{"compound": "trigonal Ca2ScP2F", "space_group": "P-3m1", "method": "GW (G0W0 from r2SCAN)", "theoretical band gap [eV]": 1.2}
{"compound": "hexagonal copper(I) telluride (Cu2Te)", "space_group": "P6/mmm", "method": "DFT (r2SCAN)", "magnetic moment [μB per atom]": 0.0}
{"compound": "rhombohedral NaInZrBr6", "space_group": "R3", "system": "gap: HSE06, wavelength: 589, thickness: 500", "method": "an independent-particle absorption spectrum (r2SCAN, shifted to HSE06's gap)", "theoretical height of the onset of absorption above the band gap [eV]": 0.11, "spread of the onset of absorption between polarisations [eV]": 0.00, "absorption coefficient at 589 nm [per μm]": 0.00, "limiting solar efficiency of a film 500 nm thick [%]": 4.2, "refractive index at 589 nm": 2.29, "birefringence at 589 nm": 0.249}
{"compound": "cubic MgPtBi", "space_group": "F-43m", "method": "DFT (PBEsol)", "phonon-limited resistivity at 300 K along the best direction [μΩ cm]": 11.50, "ratio of the highest to the lowest resistivity by direction": 1.00, "resistivity at 300 K of a square wire 8 nm wide [μΩ cm]": 24.3}
{"compound": "tetragonal CaCuSbAs", "space_group": "P4/nmm", "method": "r2SCAN+rVV10", "formation energy [eV per atom]": -0.6}
{"compound": "tetragonal BaAl2Si2", "space_group": "I4/mmm", "system": "compare: structure", "method": "RPBE", "volume in RPBE [Å³ per atom]": 23.63, "formation energy in RPBE [eV per atom]": -0.286, "observed": "BaAl2Si2 (Pnma): volume 23.12 Å³/atom (10 K, diffraction)"}
{"compound": "Li2UO4", "space_group": "C2/m", "method": "hybrid DFT (HSE06)", "theoretical least direct gap [eV]": 3.87}
{"compound": "hexagonal LiY3SiS7", "space_group": "P63", "method": "DFT (r2SCAN)", "electronic permittivity": 6.47}
{"compound": "tetragonal Rb2Br3ClF2", "space_group": "P4mm", "method": "DFT (r2SCAN)", "formation energy [eV per atom]": -1.5}
{"compound": "monoclinic barium orthotellurate (Ba3TeO6)", "space_group": "C2/c", "method": "DFT (r2SCAN)", "density [g/cm³]": 6.39, "energy above competing phases [meV/atom]": -137, "cohesive energy [eV/atom]": 5.04}
{"compound": "orthorhombic Y2Ir2AlGe3", "space_group": "Immm", "method": "DFT (r2SCAN)", "volume [Å³ per atom]": 19}
{"compound": "hexagonal MgTiB4", "space_group": "P6/mmm", "method": "DFT (r2SCAN)", "magnetic moment [μB per atom]": 0.0}
{"compound": "trigonal LiCuAl2", "space_group": "P-3m1", "method": "a learned potential, on a structure that the potential relaxed and DFT didn't", "volume by a learned potential, on a structure that it relaxed and DFT didn't [Å³ per atom]": 14.47, "formation energy by a learned potential, on a structure that it relaxed and DFT didn't [eV per atom]": -0.206, "energy above rivals by a learned potential, on a structure that it relaxed and DFT didn't [meV per atom]": 3}
{"compound": "rhombohedral NaTa3S6", "space_group": "R32", "method": "r2SCAN+rVV10, from the optical spectrum", "plasma energy of the free electrons [eV]": 2.69}
{"compound": "orthorhombic NaCuHfSe3", "space_group": "Cmcm", "method": "DFT (r2SCAN)", "electron effective mass [electron masses]": 0.55}
{"compound": "polar lithium osmate", "method": "DFT (PBEsol)", "largest atomic moment [μB]": 0.53, "magnetisation [T]": 0.00, "size of the spin polarisation at Fermi level [%]": 0.0, "lead of parallel spins over the best other order [meV per magnetic atom]": -11}